Simulation summary

evGW0@r2SCAN gives monoclinic Ag<sub>4</sub>C<sub>4</sub>N<sub>4</sub>Te<sub>3</sub>S [Pm] ((001) biaxial strain, ε = +4.5%) a computed lowest direct bandgap of 3.065 eV and a median of the energy distribution of optical transitions of 6.876 eV.

DFT-PBEsol gives trigonal InAlAs<sub>2</sub> [P3m1] ((11-20) biaxial strain, ε = -1%) a computed lowest direct bandgap of 0.585 eV.

DD-PBE0 predicts that trigonal Ca<sub>2</sub>ZnO<sub>3</sub> [P-3m1] has a computed lowest direct bandgap of 5.473 eV.

r2SCANh gives tetragonal Sr<sub>2</sub>CuGaO<sub>3</sub>S [P4/nmm] (+1.8% [001]/[110] shear strain) a computed lowest direct bandgap of 1.902 eV. In the lab, unstrained Sr2CuGaO3S (P4/nmm) shows a band gap of 2.43 eV (powder, diffuse reflectance).